First-principles data

r2SCAN gives TaK2Br6 [I4/mmm, #139] a computed band-gap energy of 0.43 eV.
r2SCAN predicts that InPd2Na2 [C2/c, #15] has a calculated density of 5.60 g/cc, an atomization energy per atom of 2.82 eV/atom and a D(EF) of 0.34 per eV per atom.
r2SCAN gives Ra2BaWO6 [Fm-3m] a calculated density of 8.14 g/cc, a decomposition energy (negative if stable) of 17 meV atom⁻¹ and an atomization energy per atom of 5.82 eV/atom.
HSE06 gives CuYTe2 [P3m1, #156] a formation energy of -1.12 eV/atom.
PBEsol gives Ni3Ca [R-3m, #166] a calculated density of 6.46 g/cc and a D(EF) of 0.82 per eV per atom.
PBEsol predicts that GaMoMn2 [Fm-3m, #225] has a computed band-gap energy of 0.00 eV.
PBE predicts that paramelaconite (Cu4O3) has a computed band-gap energy of 0.00 eV. In experiments on Cu4O3 (I41/amd), the band gap is 1.5 eV (film, optical absorption).
HSE06 predicts that AlRbSb2 [Pna2_1, #33] has a computed band-gap energy of 1.57 eV.
PBEsol gives LiAs5O12 [P2_1/m, #11] a formation energy of -1.31 eV/atom.
r2SCAN+U predicts that La4Fe3O12 [P-1] has a maximum on-site magnetic moment of 3.56 Bohr magnetons, a μ0M of 0.59 T and a ferromagnetic stabilization energy relative to the lowest competing magnetic order of 3 meV per magnetic atom.
r2SCAN gives FeMnGe [P-3m1, #164] a formation energy of -0.06 eV/atom.
PBEsol predicts that Er3Ni2Al2Si2 [Amm2] (wavelength: 633, thickness: 10) has a b* component in CIE L*a*b* color space of 4, a chroma C* of 5, a solar absorptance of a flat surface of 47 %, a daylight transmittance at a film thickness of 10 nm of 21 %, a hyperbolic window width ΔE of 0.00 eV and an absolute reflectance anisotropy between polarizations at 633 nm of 9 points.